First-principles data

WSSe, sheet, +1.5% biaxial strain in its plane by WC (remark: doubtful) => E_vac − E_CBM 4.30 eV
hexagonal ordered Sn1.5Ge0.5C (P6_3mc), +3% biaxial strain in the (11-20) plane, other dimensions held by PET-OMAD-S (machine-learned potential) => strain energy Es 21.08 meV atom⁻¹, mean in-plane stress σ∥ (positive = tensile) 5.365 GPa
monoclinic Nb2Mo4IrPt (Pm), -0.8% uniaxial strain along [010] by DFT (r2SCAN) => mean atomic volume 15.9 Å3/atom
orthorhombic Ga2AlAs2Sb (Imm2) by DFT (LDA) => softest optical mode frequency at q = 0 (negative if unstable) 61.81 cm-1
rock salt HgS by PET-OMat-S (machine-learned potential) => Hill-averaged shear modulus GH 21.66 GPa, Young's modulus (Voigt–Reuss–Hill average) 58.05 GPa, total energy with respect to the P63mc structure (form 1) 164.6 meV atom⁻¹, νH 0.340, polycrystalline longitudinal elastic wave velocity vl 3.170 km s⁻¹, aggregate shear-wave velocity VS 1.560 km s⁻¹ [experiment: HgS (cinnabar, P3121): longitudinal speed of sound = 2.4 km/s, transverse speed of sound = 1.27 km/s]
monoclinic ordered W0.5Mo0.5S1.5Se0.5 (Cm), +0.75% biaxial strain in the (100) plane by GFN1-xTB (tight binding) (remark: doubtful: it relaxed to a cell whose proportions differ from the given one's by over 8%) => calculated Eg 1.27 eV
InGa3S4 (P3m1) by rVV10 => conduction-band effective mass 0.14 m0
tetragonal Al3Sn (I4/mmm) by PBE+D3(BJ) => softest optical mode frequency at q = 0 (negative if unstable) 99.93 cm-1
L12 TaCo3, +1.5% biaxial strain in the (111) plane by DFT (PBEsol) => lattice parameter a 3.614 Å, crystal density 12.59 g/cm3, average nearest-neighbor distance ⟨dNN⟩ 2.536 Å, d_min(Co–first shell) 2.536 Å, distance from cobalt to the furthest atom in its first coordination sphere 2.575 Å, out-of-plane strain normal to (111) -0.837 % [experiment: unstrained TaCo3 (Pm-3m): a = 3.647 Å (295 K); unstrained TaCo3 (α, Cu3Au type, Pm-3m): density = 12.25 g/cm³ (X-ray density, metastable phase, X-ray diffraction)]
YGa2 (P6/mmm) by DFT (r2SCAN) => mean atomic volume 20.8 Å3/atom [experiment: volume = 21.10 Å³/atom (diffraction)]
rhombohedral Bi2MnFeO6 (R3) by DFT (LDA) => magnetic moment per atom 0.70 μ_B/atom
trigonal Cu2ScGaO4 (P-3m1) by MACE-MPA-0 (machine-learned potential) => softest optical mode frequency at q = 0 (negative if unstable) 51.15 cm-1